GGA-PBE predicts that AlB2-type HfB2 [P6/mmm] (at 7.5 GPa) has a cell volume per atom of 9.7 Å^3/atom. When HfB2 (P6/mmm) at ambient pressure is measured, the volume is 9.90 Å³/atom (diffraction).
MEAM (force field) predicts that fcc Ir [Fm-3m, cubic] (at p = 12 GPa) has a cell volume per atom of 13.7 Å^3/atom. Experiment gives Ir (Fm-3m) at ambient pressure a volume of 14.15 Å³/atom (diffraction).
RPBE gives BeZnS₂ [P-4m2, tetragonal] a cell volume per atom of 17.8 Å^3/atom.
WC gives TlCl [Fm-3m, cubic] a cell volume per atom of 31.7 Å^3/atom. Experiment gives TlCl (Pm-3m) a volume of 29.68 Å³/atom (diffraction).
GGA-PBE gives rutile-type PdF₂ [P4₂/mnm, tetragonal] a cell volume per atom of 14.2 Å^3/atom. Measurements on PdF2 (P42/mnm) find a volume of 13.87 Å³/atom (diffraction).
GGA-PBEsol gives antifluorite Mg₂Pb a cell volume per atom of 26.5 Å^3/atom. Experiment gives Mg2Pb (Fm-3m) a volume of 26.62 Å³/atom (diffraction).
Vashishta (force field) gives quartz (SiO₂) [P3₁21, trigonal] (+3% (0001) biaxial strain) a cell volume per atom of 13.1 Å^3/atom. As measured, unstrained SiO2 (P3221) has a volume of 12.56 Å³/atom (diffraction).
r²SCAN gives LaAl₄ [I4/mmm, tetragonal] a cell volume per atom of 21.2 Å^3/atom.